DFT results

Within HSE06, Li2AgCl3 (Immm) (ε_biax = +0.8% in the (100) plane) is found to have a calculated E_g of 4.17 eV. Within r²SCAN, SrCu2O2 (I41/amd) is found to have an a-axis lattice constant of 5.458 Å, a c-axis length of 9.843 Å, a mass density of 5.590 g/cm3, a nearest-neighbor distance averaged over all atoms of 1.964 Å, a min. O–1NN distance of 1.841 Å and a longest center-to-vertex distance in the O coordination polyhedron of 1.841 Å. Experimentally, it has a = 5.48, c = 9.82 Å and a density of 5.54 g/cm³ (single crystal, X-ray density, X-ray diffraction). D03 Cu3Al (pressure: 12 GPa) was studied in LDA, where its mean density of states in a window of roughly ±0.2 eV centred on E_F equals 0.254 states/eV per atom and its Fermi-surface average of v_F equals 12.03 10⁵ m/s. Zr4C3N (R-3m) was studied in AM05, where its mean density of states in a window of roughly ±0.2 eV centred on E_F equals 0.165 states/eV per atom. Within PBEsol, SrCa2F6 (I4/mmm) (uniaxial strain ε = +3% along [100]) is found to have an elastic strain energy of 3.133 meV per atom and an axial stress under uniaxial loading (tensile positive) of 2.588 GPa. Within PBE+D3(BJ), ordered W0.75Mo0.25SSe (Cm) (ε_biax = -0.8% in the (100) plane) is found to have a calculated E_g of 0.85 eV. InOBr (Pmmn) (uniaxial ε_[010] = +4.5%, ε_⊥ = 0) was studied in PET-OMat-S+D3(BJ) (machine-learned potential), where its lowest Γ-point phonon frequency excluding acoustic modes (imaginary reported as negative) equals 47.87 cm⁻¹. Within PET-OMat-S (machine-learned potential), TaC (P63/mmc) is found to have a K_0 of 241 GPa. Experimentally, TaC (rock salt, Fm-3m) has a bulk modulus of 283 GPa (single crystal, from measured single-crystal elastic constants).